Simulation summary

[HSE06] AgNa2Sb (space group No. 63): calculated minimum direct energy gap = 1.15 eV
[HSE06] SrWO4 (strontium tungstate) (space group No. 14): calculated minimum direct energy gap = 6.39 eV
[r²SCAN] RhZn3Se4 (space group No. 215): calculated minimum direct energy gap = 0.39 eV
[HSE06] Ag3SiTe3 (space group No. 147): calculated minimum direct energy gap = 1.31 eV
[HSE06] CuBiS2 (space group No. 12): calculated minimum direct energy gap = 1.58 eV; vs measured: CuBiS2 (Pnma): band gap 1.65 eV
[HSE06] Zn3In2F8 (space group C2/m): calculated minimum direct energy gap = 3.74 eV
[HSE06+D3] In2CaP2 (space group No. 194): calculated minimum direct energy gap = 1.58 eV, calculated SOC-corrected band gap = 1.27 eV, ρ_calc = 4.67 g/cm^3, energy relative to the most stable decomposition products = -54 meV per atom
[HSE06] Na2La2Ag(BO3)3 (space group Amm2): calculated minimum direct energy gap = 4.77 eV
[r2SCAN+U+rVV10] chalcocyanite (copper(II) sulfate): calculated minimum direct energy gap = 2.25 eV
[r2SCANh] NaBiS2 (space group P41212): calculated minimum direct energy gap = 1.98 eV, ρ_calc = 5.11 g/cm^3; vs measured: NaBiS2 (alloy, Fm-3m): band gap 1.4 eV (nanostructure, optical absorption)
[HSE06] CaGeN2 (space group I-42d): calculated minimum direct energy gap = 4.03 eV
[HSE06] NaCu3Sn2O6 (space group C2/m): calculated minimum direct energy gap = 1.82 eV, calculated SOC-corrected band gap = 1.81 eV; vs measured: NaCu3Sn2O6 (C2/c): band gap 2.2 eV (powder, diffuse reflectance at room temperature)